Within TASK, ScCd3AlO6 (R3m, no. 160) (at 16 GPa) is found to have a calculated bandgap of 1.7 eV.
SbTeCl (P63mc, no. 186) was studied in r2SCAN+D3(BJ), where its calculated bandgap equals 1.1 eV.
TiCrSe2 (P-31m) was studied in N12, where its calculated bandgap equals 0.0 eV.
copper trifluoride (P6322, no. 182) (-3% biaxial strain in the (10-10) plane) was studied in HSE06, where its calculated bandgap equals 0.4 eV.
Within evGW0@PBEsol, tellurium(VI) oxide (R-3c, no. 167) (-1.5% biaxial strain in the (11-20) plane) is found to have a calculated bandgap of 3.6 eV. Experimentally, unstrained TeO3 (R-3c) has an optical gap of 3.1 eV (at an unstated temperature, by diffuse reflectance).
Sr2PdCuAs2 (P-6m2, no. 187) was studied in SCAN, where its calculated bandgap equals 0.0 eV.
Within HSE12s, rhombohedral KNbO3 (R3m) (-2% biaxial strain in the (11-20) plane) is found to have a calculated bandgap of 3.5 eV.
indium sulphide (Imm2, no. 44) (+2% uniaxial strain along [100]) was studied in r2SCAN, where its calculated bandgap equals 1.3 eV. In the lab, unstrained In2S3 (β, I41/amd) shows a band gap of 2.0 eV.